[r²SCAN+D3(BJ)] demicheleite-(Br) (BiSBr), +1.2% uniaxial strain along [010]: volume = 27.5 Å³ per atom [experimental value: unstrained BiSBr (Pnma): volume = 26.00 Å³/atom (diffraction)]